DFT results

| formula | symmetry | system | observed | method | remark | result |
|---|---|---|---|---|---|---|
| beta1-NiZn | P4/mmm | -3% uniaxial strain along [100] | - | LDA | - | density of states within about 0.2 eV of the Fermi level 0.322 states/eV per atom |
| tetragonal Na₃NbO₈ | I4̄2m | - | - | PBE | - | energy of formation -1.3 eV/atom |
| trigonal TaCo₄Al | P3̄m1 | spins alternating (11-20) planes | - | PBE | doubtful | net moment 0.0 μB/atom |
| monoclinic Pt₂Ni₂GeSi₃ | Pm | -1.6% biaxial strain in the (001) plane | - | PBE | - | density of states within about 0.2 eV of the Fermi level 0.343 states/eV per atom |
| K2Cr9O19 | C2/m | - | - | PBE+U | - | lattice constant a 12.41 Å; lattice constant b 3.927 Å; lattice constant c 15.05 Å; β of the conventional cell 103.9 ° |
| trigonal Sn₃Ge₃Si₂ | P3m1 | - | - | SevenNet-0 (machine-learned potential) | - | lowest optical phonon at the zone centre (negative if imaginary) 31.78 cm⁻¹ |
| CuGaTe2 | R3m | - | CuGaTe2 (I-42d): formation enthalpy -168.2 kJ/mol | r²SCAN | - | energy of formation -0.3 eV/atom |
| 27R-SiC | R3m | - | volume 10.34 Å³/atom (27-layer polytype, diffraction) | Tersoff (force field) | - | volume 10 Å³/atom |
| monoclinic Mo₄SSe₇ | Cm | +1.6% uniaxial strain along [010], other dimensions held | - | LDA | - | hole mass (harmonic mean over directions) 0.812 m_e |
| orthorhombic SrPbPI | Pmm2 | - | - | revTPSS | doubtful: it includes the strain energy of another functional's geometry | energy of formation -0.6 eV/atom |
| monoclinic HfSSe | P2₁/m | +0.8% uniaxial strain along [001] | - | SevenNet-l3i5+D3(BJ) (machine-learned potential) | - | lowest optical phonon at the zone centre (negative if imaginary) 58.25 cm⁻¹ |
| cubic Ti₂MoAl | Fm3̄m | - | - | PBEsol | - | density of states within about 0.2 eV of the Fermi level 0.708 states/eV per atom; mean Fermi velocity 3.163 10⁵ m/s |
| WMo₃SeTe₇ | - | 2D form | - | rev-vdW-DF2 | - | theoretical band gap 0.0 eV |
| ideal beta-cristobalite SiO₂ | - | -1% biaxial strain in the (110) plane | unstrained SiO2 (Fd-3m): volume 15.04 Å³/atom (diffraction) | BKS (force field) | - | volume 17 Å³/atom |
| cubic AuCdSb | F4̄3m | - | - | PET-OMat-S (machine-learned potential) | - | energy of formation 0.0 eV/atom |
| Cu2CoVF7 | Imma | - | - | r²SCAN | - | largest spin moment on one atom 2.770 μB |